RPBE predicts that InAl₅N₄As₂ in Cm, no. 8 (-2.4% uniaxial deformation along [001]) has a computed Eg of 0.00 eV.

HSE06@PBE gives Zn2SSe in Cm a computed Eg of 2.75 eV.

Measurements on Ta2O5 (phase not stated) find a band gap of 4.0 eV (approximate). HSE06@PBE gives Ta₂O₅ (tantalum(V) oxide) in I4/mmm, no. 139 a computed Eg of 3.48 eV.

Experiment gives VO2 (monoclinic) a band gap of 0.7 eV (semiconducting phase below 68 C). PW91 predicts that rutile vanadium(IV) oxide (ferromagnetic) has a computed Eg of 0.00 eV.

DFT (PBEsol) predicts that MoAg in Cmmm (-2.4% uniaxial strain along [100]) has a computed Eg of 0.00 eV.

Experimentally, unstrained SrTiO3 (Pm-3m) has a band gap of 3.2 eV (298 K). DFT (PBE) predicts that cubic SrTiO3 in Pm-3m (-0.8% uniaxial strain along [111]) has a computed Eg of 1.84 eV.

r2SCAN meta-GGA gives Ga₃PAsSb in Imm2, no. 44 a computed Eg of 0.66 eV.

Experimentally, LiGaO2 (Pna21) has an optical gap of 5.6 eV (at an unstated temperature, on a sample made by ion exchange). optB88-vdW gives LiGaO₂ (lithium gallium oxide) in I4₁/amd, no. 141 (lattice parameters set to LiInO₂ values) a computed Eg of 1.76 eV.

DFT (PBE) predicts that Bi₂InAg in Immm, no. 71 ((001) plane strained biaxially by -1%) has a computed Eg of 0.00 eV.

In the lab, unstrained TiO2 (rutile, P42/mnm) shows a band gap of 3.05 eV (approximate). GW (G₀W₀@PBE) gives TiO₂ (titania) in I4₁/amd, no. 141 (lattice parameters set to HfO₂ values) a computed Eg of 3.10 eV.

HSE06@PBE gives InGa2AlO6 in Cm (at 6 GPa) a computed Eg of 3.82 eV.

DFT (PBEsol) predicts that AuCsBr₂Cl in Cm, no. 8 ((100) plane strained biaxially by +2%) has a computed Eg of 0.44 eV.

DFT (PBE) gives YSi₂NbO₈ in I-4, no. 82 ((001) plane strained biaxially by -3.6%, remaining dimensions unchanged) a computed Eg of 2.98 eV.

HSE06 hybrid DFT gives Al₂InAs₃ in I-4m2, no. 119 a computed Eg of 1.83 eV.

r2SCAN meta-GGA gives Ti₂CaSrO₆ in P4/mmm, no. 123 (lattice parameters set to SrCaHf₂O₆ values) a computed Eg of 1.91 eV.

r2SCAN+D3(BJ) predicts that Al4Se3S in P3m1 has a computed Eg of 1.51 eV.